SevenNet-0 (machine-learned potential) run on HfTaMo2 (Fm-3m) finished: lowest zone-center optical phonon frequency (negative if imaginary) = 56.31 1/cm
PET-MAD-S 1.6 (machine-learned potential) run on Cs3KI4 (Cmmm) finished: elastic-constant Debye temperature TD = 104.8 K
r2SCAN meta-GGA run on cubic LuKFr2I6 (Fm-3m) finished: calculated energy band gap = 4.00 eV
optB88-vdW run on tetragonal Al3MgBa (I-4m2), +2% axial strain in the [100] direction finished: V/N = 25.8 Å³ per atom
DFT (PBEsol) run on cubic AlMo (Fd-3m) (remark: without LO-TO splitting) finished: highest-frequency Γ mode without LO–TO splitting = 360 1/cm
HSE06 hybrid DFT run on 2H-CuScO2 (P6_3/mmc), -1% axial strain in the [0001] direction finished: calculated direct gap Eg,dir = 3.743 eV [lab value: unstrained CuScO2 (3-layer polytype, R-3m): optical gap = 3.88 eV (powder, UV-vis absorption spectra)]
DFT (PBEsol) run on Zn2Ge2P3Sb (C2), on the lattice of Zn2Ge2P3As (remark: doubtful) finished: average high-frequency dielectric constant = 14.29, directionally averaged long-wavelength refractive index = 3.781
r2SCAN meta-GGA run on cubic AuCs3O (Pm-3m) finished: V/N = 39.3 Å³ per atom [lab value: AuCs3O (P63/mmc): volume = 37.49 Å³/atom (diffraction)]
PET-OMAD-S (machine-learned potential) run on rhombohedral Sn4P5N3 (R3) finished: V/N = 16.9 Å³ per atom
HSE06 hybrid DFT run on In4NP2As (R3m) finished: B0 = 73 GPa
rVV10 run on rhombohedral PbAs2Te4 (R-3m) finished: Voigt–Reuss–Hill shear modulus = 24.87 GPa, aggregate Young's modulus Y (VRH) = 61.92 GPa, single-crystal elastic constant C11 = 81.36 GPa, single-crystal elastic constant C12 = 20.04 GPa, single-crystal elastic constant C13 = 28.97 GPa
r2SCAN meta-GGA run on rhombohedral SnBaRb2I6 (R3) finished: V/N = 51.3 Å³ per atom